[GW (G0W0@LDA)] t-ZrO2, (001) in-plane biaxial strain of +3.6%: computed smallest direct gap = 5.027 eV [measured: ZrO2 (tetragonal, P42/nmc): smallest direct gap 5.87 eV (film, nanostructure, 5 nm layers in Al2O3 nanolaminate, Al2O3 absorption subtracted, optical transmission and reflection)]
[PET-OMat-S (machine-learned potential)] Ga5AlAs6 (#146) (remark: without LO-TO splitting): highest zone-center phonon = 337 cm-1
[PBE+D3(BJ)] Bi2OTe2 (#129): computed smallest direct gap = 0.763 eV
[PBE] LiNiSn4 (#140): formation energy = -0.17 eV/atom
[Stillinger-Weber (force field)] Mo3S4Te2, sheet, +1.6% uniaxial strain along a shortest lattice vector: energy relative to the unstrained cell = 1.889 meV/atom, uniaxial stress, positive in tension = 1.213 N/m
[EAM (force field)] hcp Au (P63/mmc): shear modulus (Hill average) = 28.47 GPa, Young's modulus (Hill average) = 80.80 GPa, elastic constant C11 = 211.9 GPa, elastic constant C12 = 155.8 GPa, elastic constant C13 = 132.6 GPa, elastic constant C33 = 228.7 GPa [measured: Au (fcc, Fm-3m): shear modulus 28 GPa (293 K); Au (phase not stated): Young's modulus 79 GPa (polycrystal, bonding wire, >99.99% purity)]
[RPBE] Hf2Fe4SnC (#123) (remark: doubtful): density of states within about 0.2 eV of the Fermi level = 0.191 states/eV per atom
[r2SCAN] galena (PbS): hole mass (harmonic mean over directions) = 0.150 m_e, melting point = 1347 K [measured: hole mass 0.1 m_e (approximate), melting point 1114 °C (cubic, approximate)]
[SevenNet-l3i5 (machine-learned potential)] ordered GaP0.75As0.25 (#38): volume = 21.4 Å³/atom
[PBEsol] PtCoOSe (#160), (0001) in-plane biaxial strain of +0.8%: strain normal to the (0001) plane = -0.423 %
[AM05] MnPt3 (#123) (remark: not the ground state): density of states within about 0.4 eV of the Fermi level = 0.886 states/eV per atom, largest spin moment on one atom = 3.608 μB [measured: MnPt3 (Cu3Au type, Pm-3m): ordered moment 3.6 μB (for Mn, 77 K, neutron diffraction and magnetization)]
[PBE+D3(BJ)] TaMoSe4 (#164), (0001) in-plane biaxial strain of +1.5%: lattice constant a = 3.404 Å, lattice constant c = 25.20 Å, density = 7.783 g/cm³, mean distance to the nearest neighbour = 2.573 Å, shortest distance from Se to its first shell of neighbours = 2.553 Å, longest distance from Se to its first shell of neighbours = 2.593 Å
[PET-OMAD-S (machine-learned potential)] SnAl2 (#71), (010) in-plane biaxial strain of -1.6%: energy relative to the unstrained cell = 2.745 meV/atom, mean in-plane stress, positive in tension = -1.350 GPa
[PBE] NbSeTe (#186): computed band gap = 0.00 eV
[PBEsol] SnPb2Ge3 (I-4m2), +3% uniaxial strain along [100]: density of states within about 0.2 eV of the Fermi level = 0.142 states/eV per atom, energy relative to the unstrained cell = 4.694 meV/atom, uniaxial stress, positive in tension = 1.684 GPa
[RPBE] ordered Cd0.5Zn0.5S (#115), (110) in-plane biaxial strain of +1%: energy relative to the unstrained cell = 1.026 meV/atom, mean in-plane stress, positive in tension = 0.613 GPa
[WC] CoAg (#166), moments aligned ferromagnetically: density of states within about 0.4 eV of the Fermi level = 1.112 states/eV per atom, spin polarisation near the Fermi level = -74.03 %, largest spin moment on one atom = 1.764 μB
[PBE+U] Cs2AuMnF6 (#225): magnetic moment = 0.40 μB/atom
[GFN1-xTB (tight binding)] CuPt-ordered InGaP2 (R3m), -1.5% biaxial strain in the (0001) plane: volume = 23.6 Å³/atom
[PET-OMat-S (machine-learned potential)] In5NAs4 (#119): formation energy = -0.08 eV/atom
[HSE06@PBE] ordered Mg0.5Zn0.5Te (#115), (001) plane strained biaxially by +3%, remaining dimensions unchanged: computed smallest direct gap = 2.122 eV
[r2SCAN] RbBiRu2O6 (P4/mmm), on the lattice of KBiRu2O6: computed band gap = 0.00 eV
[PET-OMat-S (machine-learned potential)] TiO2 (#137): volume = 10.2 Å³/atom [measured: TiO2 (P42/mnm): volume 10.39 Å³/atom (300 K, diffraction)]
[PBE] CoPtAl2 (#123): density of states within about 0.2 eV of the Fermi level = 0.344 states/eV per atom, mean Fermi velocity = 6.454 10⁵ m/s, spin polarisation near the Fermi level = 23.62 %, largest spin moment on one atom = 0.781 μB
[optB86b-vdW] NbWS4 (#187), (0001) in-plane biaxial strain of +1%: computed band gap = 0.00 eV
[r2SCAN] SrTaRu2Si2 (#99) (remark: doubtful: it includes the strain energy of another functional's geometry): formation energy = -0.34 eV/atom
[r2SCAN] orthorhombic Mo2C, (001) in-plane biaxial strain of +1%: density of states within about 0.4 eV of the Fermi level = 0.562 states/eV per atom, energy relative to the unstrained cell = 4.299 meV/atom, mean in-plane stress, positive in tension = 5.313 GPa
[SevenNet-l3i5 (machine-learned potential)] thorianite (ThO2), (001) in-plane biaxial strain of +1%: energy relative to the unstrained cell = 3.603 meV/atom, mean in-plane stress, positive in tension = 3.864 GPa
[WC] Ba2ZrSnO6 (#123), -0.5% strain applied along the [100] axis: hole mass (harmonic mean over directions) = 1.354 m_e, energy relative to the unstrained cell = 0.308 meV/atom, uniaxial stress, positive in tension = -1.376 GPa
[SevenNet-0 (machine-learned potential)] HfTi3NbN5 (R3m): bulk modulus = 264 GPa
[PBEsol] VMoN2 (#25): density = 7.929 g/cm³, mean distance to the nearest neighbour = 2.093 Å, lattice constant a = 2.720 Å, lattice constant b = 2.794 Å, lattice constant c = 4.820 Å, mean distance from the V site to its 6 nearest neighbours = 2.085 Å
[SevenNet-l3i5 (machine-learned potential)] Hf3InN4 (#221): shear modulus (Hill average) = 99.99 GPa, Young's modulus (Hill average) = 267.6 GPa, elastic constant C11 = 469.9 GPa, elastic constant C12 = 178.8 GPa, elastic constant C44 = 77.45 GPa, Poisson's ratio (Hill average) = 0.338